Computed values

DFT-r2SCAN predicts that GaAsSe (space group Pbam) has a bulk modulus of 17 GPa.

DFT-r2SCAN predicts that kaliochalcite (KCu$_{2}$H$_{3}$S$_{2}$O$_{10}$) has a mean atomic volume of 10.6 Å³ per atom.

r2SCAN+rVV10 predicts that Mo$_{3}$S$_{7}$ (space group Cmcm) has a maximum on-site magnetic moment of 0.98 μ_B, a J$_{s}$ of 0.00 T, a magnitude of the spin polarization at the Fermi level of 0.00 % and an energetic preference for ferromagnetism over the lowest-lying alternative ordering of -32 meV per magnetic atom.

r2SCAN+rVV10 predicts that Al$_{5}$As$_{4}$P (space group I$\bar{4}$m2) has a mean atomic volume of 22.1 Å³ per atom.

DFT-r2SCAN gives Y2GeAs3 (space group P-3m1) a modulus of rigidity (G) of 38 GPa and an E of 97 GPa.

r2SCAN+rVV10 gives In$_{2}$SnO$_{2}$ (space group P$\bar{3}$) a formation energy with respect to competing phases of 87 meV per atom and a cohesive energy per atom of 4.08 eV atom⁻¹.

PBEsol+DMFT at 600 K with a fixed double counting predicts that Fe$_{7}$Co$_{8}$Sn (space group Pm$\bar{3}$m) (double counting: fixed, bands: pbesol, kelvin: 600) has a smaller of the magnetic-ion shares of the valence and conduction band edge states in DMFT, taken as 0 when no gap exists or a wide band sets it of 0.00 %.

diffusion Monte Carlo on cohesion (with LDA's fixed nodes, against r2SCAN+rVV10) predicts that Be$_{4}$P$_{2}$S (space group P4$_{2}$/nmc) has a DMC correction to E$_{coh}$ of -0.36 eV atom⁻¹.

r2SCAN+rVV10 gives ScTi$_{2}$Se$_{6}$ (space group P$\bar{3}$1m) a magnetization M of 0.00 μB per atom.

DFT-r2SCAN gives Mn$_{2}$GaGe (space group P4/mmm) a bulk modulus of 78 GPa.

r2SCAN+U predicts that NiIn2GeO6 (space group Pc) has a magnetization M of 0.00 μB per atom.

r2SCAN+U+rVV10 gives BiCrGeO$_{5}$ (space group Pbam) a maximum on-site magnetic moment of 2.40 μ_B, a J$_{s}$ of 0.00 T and an energetic preference for ferromagnetism over the lowest-lying alternative ordering of -40 meV per magnetic atom.

HSE06 fit to orders gives LiMnF$_{3}$ (space group R3c) (transition: Néel) a molecular-field Néel point (HSE06 fit to ordered spin states) of 64 K, a Curie-Weiss temperature from HSE06 energy mapping of -68 K, a magnon band width W$_{mag}$ (HSE06 fit to spin configurations) of 7 meV and a magnon speed from a fit to HSE06 energies of magnetic configurations of 2.3 km/s.

DFT-r2SCAN gives FeCuC (space group Pm) an enthalpy of formation of 0.09 eV atom⁻¹.

r2SCAN+U gives NiCr$_{2}$GeO$_{6}$ (space group R3) a modulus of rigidity (G) of 121 GPa and an E of 308 GPa.

r2SCAN+rVV10 predicts that the (101) surface of CsIBr2 (space group Pnma) has a γ$_{surf}$ of 0.20 J/m2.

DFT-r2SCAN predicts that MnCr$_{5}$N$_{3}$ (space group Cm) has a mean atomic volume of 10.5 Å³ per atom.

DFT-r2SCAN gives Nb3Al (space group P4/mmm) an enthalpy of formation of -0.20 eV atom⁻¹. When Nb3Al (Pm-3n) is measured, the formation enthalpy is -77 kJ/mol (powder, 298 K, Knudsen effusion vapour pressure).

DFT-r2SCAN predicts that FeNb$_{5}$O$_{14}$ (space group C2/m) has an enthalpy of formation of -2.73 eV atom⁻¹.

DFT-r2SCAN gives Mn$_{3}$Co$_{6}$Ge$_{2}$P (space group Cmcm) an enthalpy of formation of -0.26 eV atom⁻¹.

r2SCAN+rVV10 predicts that Na$_{13}$Sn$_{4}$TcO$_{18}$ (space group C2) has a modulus of rigidity (G) of 53 GPa and an E of 130 GPa.

DFT-r2SCAN gives the (0001) surface of YMn3B2 (space group P6/mmm) a γ$_{surf}$ of 2.31 J/m2.

DFT-r2SCAN gives Ga$_{2}$SiO$_{5}$ (space group Pnma) a mean atomic volume of 11.2 Å³ per atom.

DFT-r2SCAN gives BaMnSc$_{2}$S$_{5}$ (space group Pmc2$_{1}$) a mean atomic volume of 22.6 Å³ per atom.

DFT-PBEsol predicts that Hf2Ni9Sn (space group P-3m1) has an enthalpy of formation of -0.42 eV atom⁻¹.

r2SCAN+rVV10 gives Al$_{2}$MoO$_{6}$ (space group P4$_{2}$/mnm) a magnetization M of 0.00 μB per atom.

r2SCAN+U gives KMnFe$_{4}$O$_{8}$ (space group P2$_{1}$/c) a maximum on-site magnetic moment of 3.62 μ_B and a J$_{s}$ of 0.00 T.

DFT-r2SCAN predicts that Ni$_{2}$Co$_{2}$SeS$_{7}$ (space group P1) has a bulk modulus of 100 GPa.

r2SCAN+rVV10 predicts that Co$_{2}$RhSb$_{3}$ (space group P$\bar{6}$m2) has an enthalpy of formation of -0.20 eV atom⁻¹.

DFT-r2SCAN gives Sm$_{2}$YCuO$_{5}$ (space group P$\bar{6}$m2) (remark: 4f moments left out) a magnetization M of 0.00 μB per atom.

a fit to the RPA's screening (on r2SCAN's bands) predicts that MgAl$_{2}$(CN$_{2}$)$_{4}$ (space group R$\bar{3}$m) has a range-separation parameter of the model dielectric function of 1.37 Å⁻¹.

r2SCAN+U predicts that YMnO2(BO3) (space group P3) has a mean atomic volume of 10.8 Å³ per atom.